Computed values

When Sb<sub>2</sub>MnFeO<sub>6</sub> in R3, No. 146 is calculated with LDA+U (remark: not the ground state), the magnetic moment per atom is 0.71 μ_B/atom.
When Al<sub>5</sub>Cu in Pmmn, No. 59 is calculated with EAM (force field), the mean atomic volume is 14.7 Å3/atom.
When C15 TaBe<sub>2</sub> is calculated with GGA-PBE, the lowest ω<sub>opt</sub>(Γ) (< 0 if imaginary) is 171.8 1/cm.
We ran HSE on c-boron phosphide and found that its calculated E<sub>g</sub>^dir is 4.370 eV. Experimentally, BP (F-43m) has a smallest direct gap of 4.25 eV (film, photo- and electroreflectance).
We ran GGA-PBEsol on lanthanum dititanate (La<sub>2</sub>Ti<sub>2</sub>O<sub>7</sub>) in Cmc2<sub>1</sub>, No. 36 (remark: doubtful) and found that its directionally averaged hole effective mass (harmonic mean) is 3.884 m_0.
When SnReSrBaO<sub>6</sub> in P3m1, No. 156 is calculated with GGA-PBEsol (remark: doubtful: it includes the strain energy of another functional's geometry), the E<sub>f</sub> is -1.99 eV per atom.
When PdNi3Si4 in Pm is calculated with PET-OMat-S (machine-learned potential), the mean atomic volume is 12.9 Å3/atom.
When manganese telluride (MnTe) in P6<sub>3</sub>/mmc, No. 194 ((0001)-plane biaxial strain: +3.6%) is calculated with GGA-PBEsol (remark: doubtful), the density of states within about 0.2 eV of the Fermi energy is 0.412 states/eV per atom.